Formula, Space group, Case, Functional, Remark, Result, experimental value
SnMgLi2Te4, I-4, -, AM05, -, calculated smallest direct gap 1.426 eV, -
SiGe4, R-3m, at 1.5 GPa, GW (G₀W₀@HSE06), -, calculated smallest direct gap 1.283 eV, "Si0.2Ge0.8 (hexagonal (lonsdaleite, 2H) random alloy, P63/mmc): band gap 0.57 eV (nanostructure, 4 K, photoluminescence)"
Ga2AlPAs2, Imm2, -, HSE06 hybrid DFT, -, calculated smallest direct gap 2.222 eV, -
Bi3Ba4LiO12, Im-3m, +1% uniaxial strain along [111], PBEsol+D3(BJ), -, calculated smallest direct gap 0.474 eV, -
MgPb3Se4, R-3m, -1.5% uniaxial strain along [1-100], DFT (PBEsol), doubtful: the gap is so narrow that the bands may be crossed or inverted, calculated smallest direct gap 0.319 eV, -
HfRb4Se4, I-42m, +1.5% biaxial strain in the (001) plane, r2SCAN meta-GGA, -, calculated smallest direct gap 2.642 eV, -
CaSnO3, P4/mbm, -, DFT-LDA, -, calculated smallest direct gap 2.793 eV, -
Hf7Pb2O16, R-3, -, SCAN, -, calculated smallest direct gap 4.046 eV, -
delafossite copper indium oxide, -, "-1.5% uniaxial strain along [1-100], other dimensions held", DFT-LDA, -, calculated smallest direct gap 0.818 eV, -
aluminum monoselenide, -, "2D slab, -2% biaxial strain in its plane", HSE06@PBE, -, calculated smallest direct gap 3.475 eV, -
PdO2F2, P-1, at 1 GPa, GW (G₀W₀@r2SCAN), -, calculated smallest direct gap 2.644 eV, -
TlYbS2, P63/mmc, on the lattice of CsYbS2, HSE06 hybrid DFT, 4f levels left out, calculated smallest direct gap 2.828 eV; shear modulus (Hill average) 17.53 GPa; Young's modulus (Hill average) 44.07 GPa; elastic constant C11 72.61 GPa; elastic constant C12 18.17 GPa; elastic constant C13 7.69 GPa, -
fluorine, Cmce, -, DFT-LDA, -, calculated smallest direct gap 2.035 eV, -
rhombohedral BiAlO3, R3c, +1% biaxial strain in the (11-20) plane, DD-r2SCANH, -, calculated smallest direct gap 4.868 eV, -
LaSc3As4Se4, Pm, -, HSE06 hybrid DFT, -, calculated smallest direct gap 0.909 eV, -
Zn3Cd3SSe5, P3m1, -, HSE12s, -, calculated smallest direct gap 1.763 eV, -